According to PET-OMAD-S (machine-learned potential), MoHfB2 (Amm2, No. 38) has a lowest zone-center optical phonon frequency (negative if imaginary) of 179.5 1/cm.
According to SCAN+rVV10, AlNbTiC (P-6m2, No. 187) has a theoretical energy gap of 0.00 eV.
According to DFT-PBEsol, Al3InP2Sb2 (Cmm2, No. 35) has a mean atomic volume of 25.7 A^3/atom.
At the SOGGA level, AlKS2 (R-3m, No. 166) shows a harmonic mean of the directional hole effective masses of 0.729 mₑ, a Voigt–Reuss–Hill shear modulus of 36.40 GPa, a Hill-averaged Young's modulus of 90.92 GPa, a stiffness matrix element C11 of 114.8 GPa and a stiffness matrix element C12 of 40.24 GPa.
At the rMS-RPBEl level, AlGaAg2Se4 (I-42m, No. 121) shows a CBM effective mass of 0.10 mₑ.
According to DFT-HSE06, LaPdGa3 (I4mm) has an electronic density of states near the Fermi level (within about 0.2 eV) of 0.349 states/eV per atom.
According to WC, InGa2AsP2 (I-4m2) has a harmonic mean of the directional hole effective masses of 0.121 mₑ.
At the DFT-PBEsol level, manganese (Mn) (R-3m, No. 166) (remark: without LO-TO splitting) shows a highest optical phonon frequency at Γ of 294 1/cm.
According to DFT-PBEsol, Ba2CaSbBr2Cl (P4/mmm) has a CBM effective mass of 0.39 mₑ.
According to DFT-PBEsol, ordered Mg0.5Hg0.5S (P-4m2, No. 115) has a CBM effective mass of 0.14 mₑ.
At the DFT-r2SCAN level, full-Heusler SnPd2Sc (+2% axial strain in the [001] direction) shows a density ρ of 8.925 g/cm3, a nearest-neighbor distance averaged over all atoms of 2.834 Å, a shortest Sn–neighbor distance in the first coordination shell of 2.834 Å, a longest Sn–neighbour distance in the first coordination sphere of 2.834 Å and an average lateral strain of -0.885 %.
At the rVV10 level, NiPtTe4 (P2/m, No. 10) shows a ΔEf of -0.25 eV per atom.
According to DFT-HSE06, MgScCuAg3 (R3m) has a mean atomic volume of 18.4 A^3/atom.
According to DFT-PBEsol, A15 SnZr3 has a mean atomic volume of 21.5 A^3/atom. In experiments on SnZr3 (Pm-3n), the volume is 22.31 Å³/atom (diffraction).
According to PET-MAD-S 1.6 (machine-learned potential), Al4P3N (P-43m, No. 215) has a speed of sound (longitudinal, polycrystalline) of 8.548 km/s, an isotropic aggregate VS of 4.936 km/s and a Debye temperature from elastic constants of 628.9 K.
According to DFT (LDA), In2SeCl4 (I4/mmm, No. 139) has a ΔEf of -0.67 eV per atom.